- Rh₂HfSc (Fm3̄m), (211) face: r2SCAN meta-GGA γ_surf 1.79 J/m^2
- ZnSO4·H2O (C2/c): r²SCAN+rVV10 ΔHf -1.47 eV atom⁻¹; vs measured: formation enthalpy = -1299 kJ/mol for ZnSO4(H2O), or -1.496 eV/atom (298 K)
- Pt₃YGe (P4mm), (101) face: r²SCAN+rVV10 γ_surf 1.74 J/m^2
- Al₄NiSr (Cmcm): r2SCAN meta-GGA incompressibility 72 GPa
- ZnCd₇Te₈ (F4̄3m), point defect Cuᵢ: r²SCAN+rVV10 (remark: may include the filling of a band) binding energy of an extra copper atom to the host lattice -2.12 eV
- BiInTe (Pnma): G₀W₀@r²SCAN calculated G₀W₀ gap 0.58 eV
- NaBC (P6₃/mmc): r2SCAN meta-GGA theoretical density 2.68 g/cc, energy relative to competing phases 24 meV per atom, cohesive energy per atom 5.08 eV atom⁻¹
- Cr₃Nb₃N (Fd3̄m), neutral point defect Vac(N), N-rich limit: r2SCAN meta-GGA E_f 3.74 eV
- magnesium indium sulfide (MgIn₂S₄) (P4₁22): r²SCAN+rVV10 net spin moment 0.00 μB per atom
- ZnAl2Te4 (I-4): r²SCAN+rVV10 shallow-donor binding energy in the hydrogenic effective-mass approximation 56.3 meV, donor Bohr radius 13.2 angstrom, effective static dielectric constant seen by a point charge 9.7
- PtC₄O₂N₂H₁₀Cl₂ (P1̄): r²SCAN+rVV10 incompressibility 17 GPa
- AuTi5N4 (P63/mmc): DFT (PBEsol) ΔHf -1.64 eV atom⁻¹
- manganese tetraboride (MnB₄) (Pnnm), NSP calculation: r2SCAN meta-GGA calculated bandgap 0.00 eV
- NaInSe2 (I-42d), (102) surface: r²SCAN+rVV10 γ_surf 0.51 J/m^2
- Rh₃Dy₂Si₅ (C2/c), (111) face: r2SCAN meta-GGA γ_surf 1.56 J/m^2
- kesterite CZTS: HSEsol atomic volume 19.5 Å³/atom; vs measured: volume = 20.02 Å³/atom (293 K, diffraction)
- In₂NbTi₃N₂ (P3m1): r2SCAN meta-GGA atomic volume 14.6 Å³/atom
- MnAs₂Se₄ (R3̄m): r²SCAN+rVV10 incompressibility 42 GPa
- Bi₂GeO₅ (Cmc2₁), (401) face: r2SCAN meta-GGA (remark: may be polar) γ_surf 0.89 J/m^2
- MoTa₃Lu₁₂O₂₈ (P1): r2SCAN meta-GGA ΔHf -3.58 eV atom⁻¹
- altaite (lead telluride): HSE06 hybrid DFT calculated bandgap 1.12 eV; vs measured: band gap = 0.3 eV (298 K)
- Sn₂NiPr (Cmcm): r2SCAN meta-GGA theoretical density 7.88 g/cc, energy relative to competing phases -14 meV per atom, electronic density of states at the Fermi level N(EF) 0.45 per eV per atom
- B16As8P7N (I-4): r²SCANh calculated band-gap energy (incl. SOC) 1.72 eV, theoretical density 4.29 g/cc, energy relative to competing phases 115 meV per atom
- InAgSeS (I2₁2₁2₁): r²SCAN+rVV10 theoretical density 5.37 g/cc, energy relative to competing phases 5 meV per atom, cohesive energy per atom 3.42 eV atom⁻¹